Measurements on LiNbO3 (R3c) at ambient pressure find a smallest direct gap of 4.12 eV (optical absorption). At the HSE06@PBE level, paraelectric lithium niobate (at 20 GPa) shows a computed min. direct gap of 4.766 eV.
As measured, CuAlSe2 (I-42d) has a band gap of 2.61 eV (diffuse reflectance). At the TASK level, chalcopyrite copper aluminum diselenide shows a computed min. direct gap of 2.070 eV.
At the WC level, a 2D sheet of SnBiSbTe4 (biaxial in-plane strain ε = -1.5%) shows a computed min. direct gap of 0.809 eV.
Measurements on AgHgAsS3 (Cc) find a band gap of 1.9 eV (powder). At the HSE06@PBE level, laffittite (AgHgAsS3) shows a computed min. direct gap of 2.260 eV.
At the PBE0@PBE level, a 2D sheet of SnGeS2 shows a computed min. direct gap of 2.740 eV.
At the hybrid DFT (HSE06) level, ScInO3 (R32) (+2% biaxial strain parallel to (0001)) shows a computed min. direct gap of 4.443 eV.
At the GW (G0W0 from PBEsol) level, ScGa2PO7 (Cm) (under uniaxial strain of +1.5% in the [010] direction) shows a computed min. direct gap of 6.557 eV.
According to HSE06@PBE, antifluorite lithium oxide has a computed min. direct gap of 6.888 eV.
Measurements on unstrained AlSb (F-43m) find a smallest direct gap of 2.22 eV. According to DFT (LDA), AlSb (aluminum antimonide) (under uniaxial strain of -1.6% in the [110] direction) has a computed min. direct gap of 1.299 eV.
Experiment gives MgCl2 (R-3m) a band gap of 9.2 eV. At the PBE+D3(BJ) level, α-magnesium chloride shows a computed min. direct gap of 5.589 eV.
At the PBE0@PBE level, GeSi7 (Pm) shows a computed min. direct gap of 1.565 eV.
According to rev-vdW-DF2, ZnGeO2 (Cmc21) (at 4.5 GPa) has a computed min. direct gap of 2.145 eV.
At the HSE06@PBE level, BAl3As4 (Amm2) (+3% biaxial strain in the (100) plane, other dimensions held) shows a computed min. direct gap of 0.900 eV.
At the HSE06@PBE level, AuAlO3 (C2/c) shows a computed min. direct gap of 3.350 eV.
According to PBEsol0, Al2PAs (P-4m2) has a computed min. direct gap of 2.841 eV.
At the PW91 level, NaGeN (P6_3mc) (constrained to the AgGeN lattice) shows a computed min. direct gap of 1.968 eV.